Ta_Mo in Cl3MoO (space group P21/c) (1-in-8 replacement) was studied in r2SCAN+rVV10, where its lattice constant a equals 5.665 Å, its lattice constant b equals 13.42 Å, its lattice constant c equals 6.020 Å, its mean distance from the doped site to its nearest neighbour equals 1.700 Å and its change in volume per atom equals 0.550 %.
KSTl (space group P21/m) was studied in HSE, where its shortest distance between two atoms equals 2.785 Å.
Within AM05, AuGa6Y (space group P4/mmm) is found to have a density of states within about 0.4 eV of the Fermi level of 0.255 states/eV per atom.
Within SOGGA11, Cd substituting for In in SrHg2In2 (space group I4/mmm) (1 in 10) is found to have a density of states within about 0.4 eV of the Fermi level of 0.392 states/eV per atom.
The (100) surface of F4Tl2Zn (space group I4/mmm) (thickness t = 4.1 Å) was studied in EV93, where its ionization potential equals 5.9 eV.
A sheet of BrCa2FeO3 (space group P4/nmm) (2-layer slab) was studied in BEEF-vdW (remark: not the ground state), where its net moment equals 0.6 μB per atom.
Within SevenNet-0 (machine-learned potential), Nb_Fe in Heusler Co2FeGa (1-in-8 replacement) is found to have a substitution energy of -0.1 eV.
Neutral Ar_i in MnO6RaTe (space group P312) (27-atom supercell, referenced to the pure elements) was studied in GGA-PBEsol, where its defect formation energy equals 2.1 eV.
Within HSE, the (100) surface of AgGa2Sc2 (space group P4/mbm) (thickness t = 13.4 Å) (remark: doubtful: it includes the strain energy of another functional's geometry) is found to have a surface energy of 1.6 J/m².
W5Ta4 (space group I4/mmm) was studied in WC, where its calculated band gap equals 0.0 eV.
Within GW (G0W0 from r2SCAN), a sheet of tetragonal BiBrO (1 layer thick) is found to have a calculated smallest direct gap of 4.869 eV. In the lab, bulk BiBrO (P4/nmm) shows a smallest direct gap of 3.0 eV (293 K, optical absorption).
The (010) surface of OZr2 (space group Pnnm) (thickness t = 8.5 Å) was studied in MACE-MPA-0 (machine-learned potential) (remark: doubtful), where its surface energy equals 2.0 J/m².
The (11-20) surface of BaGeZn (space group P63/mmc) (thickness t = 4.4 Å) was studied in HSE, where its calculated smallest direct gap equals 0.864 eV.
Within r2SCAN-L, Ag2CuIn4 (space group C2/m) (remark: doubtful: it includes the strain energy of another functional's geometry) is found to have an energy of formation of 0.0 eV per atom.
AgCrTiS4 (space group P2/m) was studied in r²SCAN, where its largest spin moment on one atom equals 2.814 μB.
Within r2SCAN+D3(BJ)-ATM, Li_Ti in C54 Si2Ti (Li doping level: 25%) is found to have a density of states within about 0.4 eV of the Fermi level of 0.352 states/eV per atom.
The (100) surface of In2SbTi5 (space group I4/mmm) (thickness t = 8.3 Å) was studied in HSE, where its work function equals 4.2 eV.
Within HSE, neutral Sc_i in B2BaO6Sc (space group R-3) (30-atom supercell, referenced to the pure elements) (remark: doubtful: it includes the strain energy of another functional's geometry) is found to have a defect formation energy of -11.0 eV.
Neutral Vac_Pd (next to 12 Pd) in CuPd7 (space group Fm-3m) (32-atom host supercell) was studied in r²SCAN (remark: doubtful), where its density of states within about 0.4 eV of the Fermi level equals 1.284 states/eV per atom.
OPoTh (space group P4/nmm) was studied in r2SCAN+D3(BJ), where its volume equals 25 Å³ per atom.
Within r2SCAN+D3(BJ), Ge substituting for Sn (next to 5 Se and 1 Te) in Sn2Se3Te (space group Pm) (1 in 8) is found to have a lattice constant a of 6.351 Å, a lattice constant b of 3.879 Å, a lattice constant c of 6.694 Å, a mean distance from the doped site to its 6 nearest neighbours of 2.642 Å and a change in volume per atom of -1.639 %.
PtScSn (space group P-62m) was studied in WC, where its volume equals 19 Å³ per atom. As measured, PtScSn (P-62c) has a volume of 19.13 Å³/atom (diffraction).
Within r²SCAN, neutral Vac_Sn (site 2 of 3) in Ca2IrSn8 (space group P4/mmm) (33-atom host supercell) is found to have a density of states within about 0.4 eV of the Fermi level of 0.407 states/eV per atom.
The (100) surface of cristobalite-type GeO2 (space group P41212) (thickness t = 10.0 Å) was studied in r²SCAN, where its surface energy equals 0.6 J/m².
Within HSE, Al2SSi (space group I-42d) is found to have a calculated band gap of 1.7 eV.
Within r2SCAN+D3(BJ), neutral Vac_In (site 6 of 8) in ordered InP0.625As0.375 (space group P3m1) (48-atom host supercell) (remark: doubtful: the moment doesn't fit the electron count, so bands are partly filled on this k-mesh) is found to have a calculated gap between filled and empty levels of 0.000 eV.
A sheet of Br3CaTl (space group P21/m) (1 layer thick) was studied in LDA, where its ionization potential equals 6.6 eV.
Within GGA-PBEsol, the (11-20) surface of CuGeTb (space group P63mc) (thickness t = 4.2 Å) is found to have a work function of 3.8 eV.
Zn_Ni in As2CaNi2Y (space group P63/mmc) (1-in-12 replacement) was studied in GGA-PBEsol, where its substitution energy equals 0.4 eV.
Within EAM (force field), the (100) surface of CoNi5 (space group Cmmm) (thickness t = 10.4 Å) is found to have a surface energy of 2.3 J/m².
The (100) surface of Ge2NpPd2 (space group I4/mmm) (thickness t = 8.2 Å) was studied in HISS, where its calculated band gap equals 0.0 eV.
Hg substituting for Cu in Cu2ZnSiSe3Te (space group Cm) (1 in 8) was studied in GGA-PBEsol (remark: doubtful), where its substitution energy equals 1.0 eV.